Computed values

With PBEsol, we obtain for tetragonal LuPtGe3 (I4mm, tetragonal) (on the lattice of LaPtGe3) a ρ_0 × λ (∥ c) of 37.04 10⁻¹⁶ Ω m². With PET-OMAD-S (machine-learned potential), we obtain for trigonal Sc5YN6 (P-3m1, trigonal) an E_form of -2.04 eV atom⁻¹. With PBEsol, we obtain for trigonal InBNP (P3m1, trigonal) (at 10 GPa) a frequency of the lowest Γ-point optical mode (negative values denote imaginary frequencies) of 119.2 cm-1. With WC, we obtain for hexagonal NaScO2 (P6_3/mmc, hexagonal) a volume of 11.7 Å3/atom. In the lab, NaScO2 (R-3m) shows a volume of 11.77 Å³/atom (diffraction). With PBEsol, we obtain for trigonal K3LuNb2O8 (P-3m1, trigonal) (remark: doubtful) a directionally averaged hole effective mass (harmonic mean) of 4.292 m₀. Calculations on cubic ScAgCd2 (Fm-3m, cubic) (+1.6% biaxial strain in the (111) plane) with HSE06 yield a theoretical band-gap energy of 0.00 eV. Calculations on Pd2CuAu (P4/mmm) with r²SCAN (remark: without LO-TO splitting) yield a maximum zone-center phonon frequency (no LO-TO splitting) of 227 cm-1. Calculations on rhombohedral InGa5BAs7 (R3m, rhombohedral) (+1.5% uniaxial strain along [0001]) with r²SCAN+rVV10 yield a strain energy of 2.283 meV per atom and a stress along the uniaxial loading direction (positive for tension) of 2.230 GPa. Calculations on rhombohedral Na7SbO6 (R3, rhombohedral) with evGW0@r²SCAN yield a theoretical smallest direct gap of 4.597 eV. Calculations on tetragonal GaGe2Bi (I-42d, tetragonal) (on the lattice of GaGe2Sb) with r²SCAN yield a theoretical band-gap energy of 0.00 eV. Calculations on monoclinic CaMnTe2O8 (C2/m, monoclinic) with r²SCAN+rVV10 yield an E_form of -1.57 eV atom⁻¹. With PBEsol, we obtain for RhAl3S6 (R-3) a Θ_D (elastic) of 478.4 K. With PBEsol, we obtain for tetragonal TiIn (P4/mmm, tetragonal) an elastic modulus C13 of 81.41 GPa, an elastic modulus C33 of 159.7 GPa, an elastic modulus C44 of 90.61 GPa, a ν (Hill average) of 0.258, a polycrystalline longitudinal sound velocity of 5.137 km/s and a S-wave velocity of the polycrystalline material of 2.934 km/s. Calculations on Ge3PO4F3 (P1) with r²SCAN yield a S-wave velocity of the polycrystalline material of 1.653 km/s and a Θ_D (elastic) of 214.2 K. Calculations on monoclinic YAgPb2S4 (P2/m, monoclinic) (on the lattice of YAgSn2S4) with HSE06 yield a theoretical smallest direct gap of 1.892 eV. With OFR2, we obtain for MgCd2HgSe4 (I-42m) (+2.4% biaxial strain in the (001) plane) a volume of 28.1 Å3/atom. With HSE06+D3, we obtain for rhombohedral H6O2ICl (R3m, rhombohedral) a calculated density of 2.302 g/cm³, an average distance from each atom to its closest neighbor of 1.232 Å, a lattice parameter a of 4.957 Å, a mean nearest-neighbour (NN) distance of iodine for a coordination number of 3 of 2.265 Å and a mean nearest-neighbour (NN) distance of chlorine for a coordination number of 3 of 1.964 Å. Calculations on tetragonal K2TaSBr5 (I4mm, tetragonal) with TASK (remark: doubtful) yield a m_e* of 1.45 m₀. With PBEsol, we obtain for YSc5C4 (C2/m) a volume of 16.9 Å3/atom. With vdW-DF3-opt2, we obtain for monoclinic HfSn2S4Se2 (Cm, monoclinic) a volume of 24.0 Å3/atom. Calculations on ScAgSSe (R3m) with PBEsol yield a B_0 of 74 GPa. With r²SCAN, we obtain for In2Al3As3Bi2 (R3m) a volume of 28.5 Å3/atom. Calculations on tetragonal CuNiZn2 (P4/mmm, tetragonal) with r²SCAN yield an in-plane ρλ product of 7.144 10⁻¹⁶ Ω m² and a ρ_0 × λ (∥ c) of 6.989 10⁻¹⁶ Ω m². Calculations on monoclinic Zn6S3Te2Se (C2, monoclinic) with PET-OMat-S (machine-learned potential) yield a S-wave velocity of the polycrystalline material of 2.374 km/s and a Θ_D (elastic) of 274.5 K. Calculations on tetragonal BeOsSn (I4mm, tetragonal) with N12 yield an E_form of -0.07 eV atom⁻¹. Calculations on ZrWNb2N4 (P3m1) with OFR2 yield a density of states N(E) averaged over approximately E_F ± 0.2 eV of 0.403 states/eV per atom. With WC, we obtain for orthorhombic ordered Cd0.25Mg0.75S0.75Se0.25 (Pmm2, orthorhombic) a B_0 of 57 GPa. With PBEsol, we obtain for orthorhombic ordered MgS0.6Se0.2Te0.2 (Imm2, orthorhombic) (at 0.5 GPa) a static dielectric constant κ of 7.2. With r²SCAN, we obtain for cubic MgYCu4 (F-43m, cubic) a lattice parameter a of 7.168 Å, a calculated density of 6.625 g/cm³ and an average distance from each atom to its closest neighbor of 2.662 Å. With WC, we obtain for tetragonal AgAlO2 (I-42d, tetragonal) (remark: doubtful: it includes the strain energy of another functional's geometry) a ΔE (vs. P63/mmc phase) of 139.4 meV per atom. Calculations on orthorhombic Ga2O3 (Pbcn, orthorhombic) (+1% uniaxial strain along [001]) with MACE-MPA-0 (machine-learned potential) yield a frequency of the lowest Γ-point optical mode (negative values denote imaginary frequencies) of 127.5 cm-1. Calculations on KMg4SbBi2 (P4/mmm) (+0.8% uniaxial strain along [001]) with PBEsol+D3(BJ) yield a theoretical band-gap energy of 0.43 eV.